Computed values

At the PBEsol level, CsCl-type RuGa (-1.5% biaxial strain in the (001) plane) shows an average volume per atom of 13.2 Å³ per atom. In the lab, unstrained RuGa (Pm-3m) shows a volume of 13.64 Å³/atom (diffraction).
At the SCAN level, Sr2AgO2I (R-3m) shows an average volume per atom of 24.8 Å³ per atom.
According to r²SCAN, YZnPb (P6<sub>3</sub>/mmc, #194) has an average volume per atom of 24.1 Å³ per atom.
According to PBEsol, Zr<sub>3</sub>NiGe<sub>2</sub>Si<sub>2</sub> (Pmm2, #25) (at 20 GPa) has an average volume per atom of 14.8 Å³ per atom.
At the LDA level, C<sub>10</sub>H<sub>6</sub>N<sub>4</sub>O<sub>4</sub> (Fmmm, #69) shows an average volume per atom of 8.8 Å³ per atom. When it is measured, the volume is 9.86 Å³/atom (293 K, diffraction).
At the Vashishta (force field) level, 4H-SiC shows an average volume per atom of 10.3 Å³ per atom. Measurements on SiC (R3m) find a volume of 10.33 Å³/atom (diffraction).
At the r²SCAN level, TiPtNi<sub>2</sub>Si<sub>4</sub> (Pm, #6) (-3% uniaxial strain along [001]) shows an average volume per atom of 13.6 Å³ per atom.
At the r²SCAN level, YRh<sub>6</sub>Ge<sub>4</sub> (P-6m2, #187) shows an average volume per atom of 15.4 Å³ per atom.
At the PBEsol level, Mo<sub>5</sub>Re (C2/m, #12) shows an average volume per atom of 15.2 Å³ per atom.
According to HSE06, NbS (P-6m2, #187) has an average volume per atom of 15.2 Å³ per atom. Measurements on NbS (P-6m2) find a volume of 15.55 Å³/atom (diffraction).
According to PBEsol, MoGa (Pm-3m, #221) has an average volume per atom of 14.7 Å³ per atom.
According to PET-OMat-S (machine-learned potential), InAl<sub>5</sub>As<sub>5</sub>Sb (Cm, #8) (-0.8% uniaxial strain along [010]) has an average volume per atom of 25.4 Å³ per atom.
According to SevenNet-l3i5 (machine-learned potential), MnSiN<sub>2</sub> (R-3m, #166) (remark: not the ground state; doubtful: it relaxed to a cell whose proportions differ from the given one's by over 8%) has an average volume per atom of 11.1 Å³ per atom. Experiment gives MnSiN2 (Pna21) a volume of 10.89 Å³/atom (diffraction).
At the PBEsol level, Zn<sub>4</sub>S<sub>2</sub>SeTe (P4/mmm, #123) shows an average volume per atom of 18.4 Å³ per atom.
According to PET-OMat-S (machine-learned potential), W<sub>2</sub>Cr<sub>3</sub>N<sub>5</sub> (P-6m2, #187) has an average volume per atom of 9.3 Å³ per atom.
According to optPBE-vdW, Pb<sub>3</sub>Zn<sub>2</sub>STe<sub>4</sub> (R3m, #160) (at 1.5 GPa) has an average volume per atom of 29.5 Å³ per atom.
According to r²SCAN, Ga6AlInAs7Sb (Cm) (-1% uniaxial strain along [001]) has an average volume per atom of 24.0 Å³ per atom.
At the Stillinger-Weber (force field) level, CdZn<sub>3</sub>Se<sub>2</sub>Te<sub>2</sub> (Pmm2, #25) shows an average volume per atom of 26.7 Å³ per atom.
According to SOGGA, TlRhCrO<sub>6</sub> (P312, #149) has an average volume per atom of 11.4 Å³ per atom.
According to MACE-MPA-0 (machine-learned potential), Mo<sub>3</sub>RuCN (Imm2, #44) has an average volume per atom of 12.0 Å³ per atom.
According to PET-MAD-S 1.6 (machine-learned potential), Ba<sub>5</sub>AgZn<sub>4</sub> (P4/mmm, #123) has an average volume per atom of 33.7 Å³ per atom.
At the HSE06+D3 level, TiPt2S3Se3 (P3m1) shows an average volume per atom of 20.7 Å³ per atom.
According to HSE06, NbRh2Co (Ama2) (remark: doubtful: the cells may be in different spin or electronic states, so their differences needn't come from the stated change) has an average volume per atom of 13.4 Å³ per atom.
At the BEEF-vdW level, Ba<sub>4</sub>PtPd (C2/m, #12) shows an average volume per atom of 47.4 Å³ per atom.
At the rev-vdW-DF2 level, NbW3Se6Te2 (P-6m2) shows an average volume per atom of 21.9 Å³ per atom.
According to PET-OMat-S (machine-learned potential), InTa<sub>3</sub>Bi<sub>5</sub> (P6/mmm, #191) has an average volume per atom of 29.1 Å³ per atom.
According to PBEsol, Zr<sub>6</sub>CuP<sub>2</sub> (P-62m, #189) has an average volume per atom of 18.3 Å³ per atom.
At the MS-B86bl level, V<sub>4</sub>SiSe<sub>8</sub> (F-43m, #216) shows an average volume per atom of 21.3 Å³ per atom.
According to PET-OMat-S (machine-learned potential), LaY2Co2B2O3 (I4/mmm) has an average volume per atom of 12.6 Å³ per atom.
At the PET-OMat-S (machine-learned potential) level, Au<sub>2</sub>Pb (Fd-3m, #227) (-0.5% biaxial strain in the (001) plane) shows an average volume per atom of 22.2 Å³ per atom. In the lab, unstrained Au2Pb (Fd-3m) shows a volume of 20.75 Å³/atom (diffraction).
At the r²SCAN level, La<sub>4</sub>InGaN<sub>2</sub> (P-6m2, #187) shows an average volume per atom of 25.1 Å³ per atom.
According to PBEsol, Ti<sub>8</sub>NiZn<sub>3</sub> (P4/mmm, #123) has an average volume per atom of 15.3 Å³ per atom.